First-principles data

With PBEsol, we obtain for silicon (space group Ia-3) ((001)-plane biaxial strain: -3%) an atomic volume of 17.2 Å^3/atom. Experimentally, unstrained Si (Ia-3) has a volume of 18.26 Å³/atom (diffraction).
With PBEsol, we obtain for Mo2TaHf (space group P4/mmm) an atomic volume of 17.0 Å^3/atom.
Calculations on copper thiophosphate (space group P-43m) with r2SCAN yield a frequency of the lowest Γ-point optical mode (negative values denote imaginary frequencies) of 75.28 cm^-1.
Calculations on copper germanium telluride (space group Imm2) with HSE06 yield an atomic volume of 27.1 Å^3/atom.
Calculations on Co7Ir (space group Fm-3m) (using the IrRh7 cell parameters) with r²SCAN+rVV10 yield a density of states N(E) averaged over approximately EF ± 0.2 eV of 0.665 states/eV per atom, an electron spin polarization in an energy window around EF of -65.78 % and a maximum spin magnetic moment on a single atom of 2.108 μB.
Calculations on PbHg3S4 (space group P-43m) with HSE06 yield an E_form of -0.25 eV/atom.
Calculations on InIr4Y (space group F-43m) with PET-OMat-S (machine-learned potential) yield a bulk elastic modulus of 200 GPa.
With r²SCAN+D3(BJ)-ATM, we obtain for Zn2AgCuRb2Se4 (space group C2/m) a frequency of the lowest Γ-point optical mode (negative values denote imaginary frequencies) of 17.68 cm^-1, a mean clamped-ion dielectric constant of 5.109 and a direction-averaged n(0) of 2.260.